First-principles data

We ran DFT-PBE on rutile germanium(IV) oxide (+1% biaxial strain in the (100) plane) (remark: doubtful) and found that its mean high-frequency relative permittivity is 4.694 and its zero-frequency electronic refractive index (directional average) is 2.167. In experiments on unstrained GeO2 (P42/mnm), the electronic permittivity is 4.4 (along c). In experiments on unstrained GeO2 (tetragonal, rutile, P42/mnm), the refractive index is 2.05.

When fluorite calcium difluoride (-1% biaxial strain in the (001) plane) is calculated with DFT-PBEsol, the mean high-frequency relative permittivity is 2.291, the zero-frequency electronic refractive index (directional average) is 1.514 and the signed birefringence (n_ε − n_ω) is 0.007. In experiments on CaF2 (Fm-3m), the size of the birefringence is 0.0025 (evaporated film, from columnar microstructure, optic axis normal to film). In experiments on unstrained CaF2 (Fm-3m), the electronic permittivity is 2.04. In experiments on unstrained CaF2 (fluorite, Fm-3m), the refractive index is 1.43 (at 1000 nm).

When GeTiO4 in Cmmm is calculated with DFT-PBE (remark: doubtful), the mean high-frequency relative permittivity is 6.028 and the zero-frequency electronic refractive index (directional average) is 2.455.

We ran DFT-PBEsol on CoAlO3 in #148 (remark: doubtful) and found that its mean high-frequency relative permittivity is 7.981 and its zero-frequency electronic refractive index (directional average) is 2.825.

When HfSiC2 in #156 is calculated with DFT-PBEsol (remark: doubtful), the mean high-frequency relative permittivity is 11.71 and the zero-frequency electronic refractive index (directional average) is 3.421.

We ran DFT-PBEsol on rutile titanium(IV) oxide in #136 (+4.5% shear strain between [001] and [100]) and found that its mean high-frequency relative permittivity is 7.984 and its zero-frequency electronic refractive index (directional average) is 2.826. In the lab, unstrained TiO2 (rutile, P42/mnm) shows an electronic permittivity of 7.3 (square of refractive index) and a refractive index of 2.7 (in air).

When YBiO4 in #141 is calculated with DFT-PBE (remark: doubtful), the mean high-frequency relative permittivity is 5.939 and the zero-frequency electronic refractive index (directional average) is 2.437.

We ran DFT-PBE on magnesium silicon nitride in #160 (+3% biaxial strain in the (0001) plane) (remark: doubtful) and found that its mean high-frequency relative permittivity is 5.051.

When InAlPAs in #156 (+1% biaxial strain in the (0001) plane) is calculated with DFT-PBEsol (remark: doubtful), the mean high-frequency relative permittivity is 10.29.

When CuBiO2 in #156 is calculated with DFT-PBE (remark: doubtful), the mean high-frequency relative permittivity is 8.090 and the zero-frequency electronic refractive index (directional average) is 2.844.

We ran DFT-PBEsol on 4H-ZnSe in P63mc (remark: doubtful) and found that its mean high-frequency relative permittivity is 7.351 and its zero-frequency electronic refractive index (directional average) is 2.711. As measured, ZnSe (F-43m) has an electronic permittivity of 5.7 and a refractive index of 2.4 (at 2500 nm).

When titanium orthosilicate in #65 is calculated with DFT-PBEsol (remark: doubtful), the mean high-frequency relative permittivity is 5.740.

When CdInAlO4 in #160 (+1.5% biaxial strain in the (0001) plane) is calculated with DFT-PBEsol (remark: doubtful), the mean high-frequency relative permittivity is 4.641 and the zero-frequency electronic refractive index (directional average) is 2.154.

We ran PBE+D2 on rock-salt NaCl in Fm-3m and found that its mean high-frequency relative permittivity is 2.503, its zero-frequency electronic refractive index (directional average) is 1.582 and its signed birefringence (n_ε − n_ω) is 0.000. In the lab, NaCl (Fm-3m) shows an electronic permittivity of 2.25 (cubic) and a refractive index of 1.5 (at 2500 nm).

We ran DFT (LDA) on BaTiO3 in Amm2 (+1% biaxial strain in the (001) plane) and found that its mean high-frequency relative permittivity is 5.596 and its zero-frequency electronic refractive index (directional average) is 2.366. Experiment gives unstrained BaTiO3 (P4mm) an electronic permittivity of 5.8 (from n squared). Experiment gives unstrained BaTiO3 (orthorhombic, Amm2) a refractive index of 2.395 (at 589 nm, least principal value).

We ran r2SCAN+D3(BJ) on trigermanium tetranitride in #220 and found that its mean high-frequency relative permittivity is 5.346.